Simulation summary

## Ba2Zn3 (R-3m)
HSE06 results
D(E) averaged from about 0.2 eV below to about 0.2 eV above E$_F$: 0.974 states/eV per atom

## Al$_2$MoTi$_3$ (#164)
r2SCAN results
formation energy from the elements: -0.43 eV atom⁻¹

## BeCs$_2$O$_2$ (#139)
PBEsol results
volume: 23.4 Å³/atom

## NbTi5C6 (P-3m1)
PBEsol+SOC results
remark: doubtful: it includes the strain energy of another functional's geometry
formation energy from the elements: -0.85 eV atom⁻¹

## pyrochlore Lu2Ti2O7 (Fd-3m), at 1.5 GPa
optB88-vdW results
calculated band gap: 2.61 eV

## chalcopyrite ZnSiAs$_2$, at 1.5 GPa
PBEsol results
remark: without LO-TO splitting
highest Γ-point phonon frequency: 398 cm^-1

## Na$_2$KSb (#225)
SCAN results
calculated E$_g$^dir: 1.352 eV
measured: band gap = 1.0 eV (cubic, p-type photocathode)

## tetragonal scheelite BiVO4 (I41/a), +1% biaxial strain in the (001) plane
r2SCAN+D3(BJ)-ATM results
volume: 12.7 Å³/atom
measured: unstrained BiVO4 (Pbcn): volume = 13.51 Å³/atom (diffraction)

## Al$_4$Ni$_2$TaTi (#25), -2% uniaxial strain along [001]
LDA results
D(E) averaged from about 0.2 eV below to about 0.2 eV above E$_F$: 0.773 states/eV per atom

## Cd$_5$Au (#189), on the lattice of AuAg5
r2SCAN results
avg. NN distance r$_{NN}$: 2.879 Å
average Cd-site bond length (12 nearest neighbors): 2.907 Å

## ScCsSeTe (#160)
r2SCAN results
calculated density: 4.866 g cm⁻³
avg. NN distance r$_{NN}$: 3.042 Å
length of lattice vector a: 4.180 Å
c: 26.00 Å
average Sc-site bond length (6 nearest neighbors): 2.869 Å

## Ni5Al (Cmmm), -4.5% uniaxial strain along [001], other dimensions held
MACE-MPA-0 (machine-learned potential) results
remark: without LO-TO splitting
highest Γ-point phonon frequency: 341 cm^-1

## AlCu$_2$Pt (#123)
EAM (force field) results
remark: doubtful: it relaxed to a cell whose proportions differ from the given one's by over 8%
G$_H$: 36.24 GPa
E$_{VRH}$: 99.24 GPa
elastic modulus C$_{11}$: 162.0 GPa
elastic modulus C$_{12}$: 105.8 GPa
elastic modulus C$_{13}$: 117.2 GPa
elastic modulus C$_{33}$: 135.9 GPa

## Al$_3$GaN$_2$Sb$_2$ (#35)
r2SCAN results
remark: without LO-TO splitting
highest Γ-point phonon frequency: 759 cm^-1

## BaSrLu2Se6 (Cm, no. 8)
PBEsol results
Debye temperature from elastic constants: 170.9 K

## Lu$_2$SbTe (#12)
PBEsol results
D(E) averaged from about 0.4 eV below to about 0.4 eV above E$_F$: 0.377 states/eV per atom
Γ-point frequency of the computational cell's topmost phonon branch: 162.8 cm^-1